Computed values

1. monoclinic ZnV$_2$O$_6$ (zinc metavanadate) (C2, No. 5): MACE-MPA-0 (machine-learned potential) average volume per atom 15 A^3/atom
2. tetragonal LaBC (I4mm, No. 107): PET-OMat-S (machine-learned potential) average volume per atom 19 A^3/atom
3. monoclinic Ti$_4$VCrC$_4$ (C2/m, No. 12): SevenNet-0 (machine-learned potential) average volume per atom 11 A^3/atom
4. orthorhombic FeCoPtNi (Pmmm, No. 47), ε_[010] = +1%, uniaxial: EAM (force field) average volume per atom 12 A^3/atom
5. tetragonal BaNi$_2$AsBi (I4mm, No. 107): MACE-MPA-0 (machine-learned potential) average volume per atom 23 A^3/atom
6. AuInSn (Cm), +3% biaxial strain in the (001) plane: MACE-MPA-0 (machine-learned potential) average volume per atom 26 A^3/atom
7. rhombohedral Sc$_3$GaO$_6$ (R3, No. 146): DFT-PBEsol average volume per atom 11 A^3/atom
8. hexagonal Ni$_6$BSi$_2$ (P$\bar{6}$2m, No. 189), ε_[0001] = -1.6%, uniaxial: DFT-PBEsol average volume per atom 10 A^3/atom; vs experiment: unstrained Ni6BSi2 (P-62m): volume 10.38 Å³/atom (diffraction)
9. Ta7NbC2N2 (Pm): MACE-MPA-0 (machine-learned potential) average volume per atom 14 A^3/atom
10. cubic barium titanate: DFT (LDA) average volume per atom 12 A^3/atom; vs experiment: volume 12.87 Å³/atom (diffraction)
11. tetragonal Ca$_2$CuFeO$_4$ (P4/mmm, No. 123), (001) biaxial strain, ε = +3.6%: DFT-PBEsol average volume per atom 12 A^3/atom
12. CsAuF2 (R-3m): DFT-PBE average volume per atom 21 A^3/atom